- Ba4Ca2FeRuSe12 in C2/m: SOGGA largest single-site spin moment (m_max) 3.006 μB
- TiVCoAl in F-43m, (110) surface plane, 4.2 Å thick layer: r2SCAN largest single-site spin moment (m_max) 2.476 μB
- BaMoF6, (11-20) film, about 11 Å thick (on the ordered crystal's own axes), with Br for the outermost F: PBEsol (remark: doubtful) largest single-site spin moment (m_max) 1.407 μB
- LiSmTe2 in R-3m: v2-sregTM largest single-site spin moment (m_max) 5.179 μB
- ScCo in Pm-3m, (110) surface, 6.5 Å film: HSE06 largest single-site spin moment (m_max) 1.664 μB
- KNiIrCl6 in P312, neutral chlorine self-interstitial (Cl_i), periodic cell with 27 atoms: r2SCAN largest single-site spin moment (m_max) 1.585 μB
- Cu2Te2O5Cl2 in P-4: PBEsol (remark: not the ground state) largest single-site spin moment (m_max) 0.581 μB; vs lab value: ordered moment 0.67 μB (single crystal, for Cu, 1.5 K, single-crystal neutron diffraction)
- Sn6SiO8 in F-43m, Bi substituting for Si, 1 in 4: SCAN+rVV10 largest single-site spin moment (m_max) 0.024 μB
- MnPtF6 in R-3: mTASK (remark: not the ground state) largest single-site spin moment (m_max) 4.654 μB
- H4CoO2Br2 in C2/m: SCAN+rVV10 largest single-site spin moment (m_max) 2.638 μB
- Mg2ZnNiF8 in P-1: TPSS largest single-site spin moment (m_max) 1.718 μB
- Mo, (001) thin film, around 8 angstroms thick, outermost molybdenum swapped out for iron: HSE06 largest single-site spin moment (m_max) 3.155 μB
- Ba2CrNbO6 in Fm-3m: PBEsol (remark: not the ground state) largest single-site spin moment (m_max) 2.388 μB
- KCrS2O8 in P-3: WC largest single-site spin moment (m_max) 2.701 μB
- KH3Cu2P2O8F2 in C2/m: SCAN+rVV10 largest single-site spin moment (m_max) 0.746 μB
- VPt3Se5Te3 in P3m1: HSE06+D3(BJ) largest single-site spin moment (m_max) 2.115 μB
- TiTaO4 in P2/c, (010) surface plane, 11.3 Å thick layer: r2SCAN+D3(BJ)-ATM largest single-site spin moment (m_max) 0.723 μB
- Cs2PuO2Cl4 in C2/m: HLE17 largest single-site spin moment (m_max) 2.686 μB
- Ba3NiSb2O9 in P-3m1: BEEF-vdW largest single-site spin moment (m_max) 1.595 μB
- Sr12Cd8GeP15 in Cm: N12-SX (remark: doubtful) largest single-site spin moment (m_max) 0.063 μB
- orthorhombic BeSiN2 in Pna21, substitutional antimony on the beryllium site (SbBe), 1/8 substitution: r2SCAN+D3(BJ) (remark: doubtful: differences from other cells or methods may come from unequal k-meshes, smearings or other settings) largest single-site spin moment (m_max) 0.177 μB
- CuMn2Se4 in I41/amd: HSE12s largest single-site spin moment (m_max) 4.292 μB
- CaMnOS in Cmc21, (100) surface plane, 7.5 Å thick layer: PBEsol (remark: not the ground state) largest single-site spin moment (m_max) 3.886 μB
- TlMo2O2Cl7 in P-1: WC largest single-site spin moment (m_max) 0.808 μB